DFT results

r2SCAN+SOC gives Ca₈SnGeP₂ (space group #139) (P = 2 GPa) a calculated E_gap of 0.00 eV.
r2SCAN meta-GGA predicts that SrCdO₂ (space group #62) (fixed SrZnO₂ cell) has an average distance from each atom to its closest neighbor of 2.263 Å and a mean Cd-site bond distance (CN = 4) of 2.201 Å.
r2SCAN-L gives beta-WB (uniaxial [010] strain of -2.4%) a DOS near E_F (about ±0.2 eV) of 0.386 states/eV per atom, an average Fermi velocity of 6.696 10⁵ m/s, an energy difference ΔE with respect to the unstrained lattice of 8.063 meV atom⁻¹ and a stress along the uniaxial loading direction (positive for tension) of -10.36 GPa.
N12 gives AgAlSiS₄ (space group #82) (biaxially strained by +0.5% in the (001) plane) (remark: without LO-TO splitting) a highest Γ-point phonon frequency of 532 cm⁻¹.
r2SCAN+D3(BJ) predicts that RbAgO₂ (space group #15) (remark: without LO-TO splitting) has a highest Γ-point phonon frequency of 598 cm⁻¹.
BEEF-vdW gives CaH₂CdO₂Cl₂ (space group #156) (remark: without LO-TO splitting) a highest Γ-point phonon frequency of 3745 cm⁻¹.
r2SCAN meta-GGA predicts that L12 CrPd₃ (remark: not the ground state) has a mass density of 10.46 g cm⁻³, an average distance from each atom to its closest neighbor of 2.752 Å, an a-axis lattice constant of 3.892 Å and a mean Pd-site bond distance (CN = 12) of 2.752 Å.
r2SCAN meta-GGA predicts that LaScO₃ (space group #187) (fixed LaYO₃ cell) (remark: without LO-TO splitting) has a highest Γ-point phonon frequency of 568 cm⁻¹.
DFT (PBEsol) gives Ta4ZrVN6 (space group P-6) an elastic constant C33 of 652.2 GPa, an elastic constant C44 of 185.0 GPa, a Poisson's ratio (Voigt–Reuss–Hill average) of 0.249, an aggregate compressional wave velocity V_P of 6.763 km s⁻¹, a polycrystalline shear wave velocity of 3.909 km s⁻¹ and a Θ_D (elastic) of 579.3 K.
r2SCAN meta-GGA gives TaCu₂Al₃ (space group #99) a DOS near E_F (about ±0.2 eV) of 0.428 states/eV per atom, a direction-averaged Drude plasma frequency of 5.773 eV, a basal-plane Drude plasma energy ħω_p of 6.132 eV, a c-axis Drude plasma frequency of 4.978 eV, a ρ_0λ averaged over transport directions of 10.02 10⁻¹⁶ Ω m² and a product of resistivity and electron mean free path in the ab plane of 9.041 10⁻¹⁶ Ω m².
HSE06 hybrid DFT gives NbZr₃CN₃ (space group #25) a V/N of 11.7 Å3/atom.
PET-OMat-S (machine-learned potential) gives NiAs-type PtSn (space group #194) a V/N of 20.8 Å3/atom. When PtSn (P63/mmc) is measured, the volume is 19.81 Å³/atom (diffraction).